When Mn2CO (space group R-3m, #166) is calculated with LDA, the formation energy is -0.65 eV/atom.
We ran LDA on ordered GeZr0.5Ti0.5O3 (space group P4/mmm, #123) and found that its formation energy is -2.34 eV/atom.
When ordered W0.5Mo0.5S1.25Se0.75 (space group P3m1, #156) is calculated with PBE+D3(BJ), the formation energy is -0.83 eV/atom.
We ran PBEsol on SrAl2TiO6 (strontium aluminum titanium oxide) (space group P4/mmm, #123) (remark: doubtful: it includes the strain energy of another functional's geometry) and found that its formation energy is -2.67 eV/atom.
We ran PBEsol on the V-Pd-Cu-Mg compound V3PdCu3Mg (space group P4mm, #99) and found that its formation energy is 0.07 eV/atom.
When Ta3BiN4O4 (space group Cm, #8) is calculated with PBEsol, the formation energy is -1.40 eV/atom.
When Zr2NbRu3Si3 (zirconium niobium ruthenium silicide) (space group Amm2, #38) is calculated with PBE (remark: doubtful: it includes the strain energy of another functional's geometry), the formation energy is -0.82 eV/atom.
When Ga6BSi2 (space group P-62m, #189) is calculated with revPBE (remark: doubtful: it includes the strain energy of another functional's geometry), the formation energy is 0.34 eV/atom.
We ran PBE+U on MnAs2O4 (space group P42/mbc, #135) and found that its formation energy is -1.76 eV/atom.
We ran PET-OMat-S (machine-learned potential) on In4PN3 (space group P-43m, #215) and found that its formation energy is 0.08 eV/atom.
We ran r²SCAN on NiAs-type CrSb (initialized in the P63/mmc phase) (remark: doubtful: it includes the strain energy of another functional's geometry) and found that its formation energy is -0.10 eV/atom. In the lab, it shows a formation enthalpy of -5.999 kJ/mol (powder, 298 K, high-temperature direct synthesis calorimetry).
We ran MACE-MPA-0 (machine-learned potential) on HgPI (space group R3m, #160) (remark: doubtful: it includes the strain energy of another functional's geometry) and found that its formation energy is 0.05 eV/atom.
When Ti2ZrMoSi4 (titanium zirconium molybdenum silicide) (space group C2/m, #12) is calculated with MACE-MPA-0 (machine-learned potential), the formation energy is -0.55 eV/atom.
We ran SevenNet-l3i5+D3(BJ) (machine-learned potential) on NdYLu2O6 (neodymium yttrium lutetium oxide) (space group R32, #155) and found that its formation energy is -3.54 eV/atom.
We ran PBEsol on Ba2SnGeF12 (space group C2/m) and found that its formation energy is -3.10 eV/atom.
When the Ru-Ir-Ni-Cu compound Ru3Ir2NiCu2 (space group C222, #21) is calculated with revPBE (remark: doubtful: it includes the strain energy of another functional's geometry), the formation energy is 0.19 eV/atom.
We ran PBE+U on Sr4Mg3CoF16 (space group Cm) and found that its formation energy is -3.84 eV/atom.
When SrPdO2 (strontium palladium oxide) (space group P4/mmm, #123) is calculated with MACE-MPA-0 (machine-learned potential), the formation energy is -1.72 eV/atom.
We ran SevenNet-l3i5 (machine-learned potential) on Ni2AlSe2 (space group I4/mmm) and found that its formation energy is -0.09 eV/atom.
When Na2PbO2 (sodium lead oxide) (space group C2/c, #15) is calculated with revPBE (remark: doubtful: it includes the strain energy of another functional's geometry), the formation energy is -1.08 eV/atom.
We ran TPSS on WZr2SnS8 (tungsten zirconium tin sulfide) (space group C2/m, #12) (remark: doubtful: it includes the strain energy of another functional's geometry) and found that its formation energy is -0.96 eV/atom.
When Mn3SeTe2 (space group P-3m1, #164) is calculated with MACE-MPA-0 (machine-learned potential), the formation energy is -0.19 eV/atom.
When cubic CsPbF3 (space group Pm-3m, #221) is calculated with PBEsol, the formation energy is -2.51 eV/atom.
When ordered Ge0.4375Si0.5625 (space group P3m1, #156) is calculated with r²SCAN, the formation energy is 0.03 eV/atom.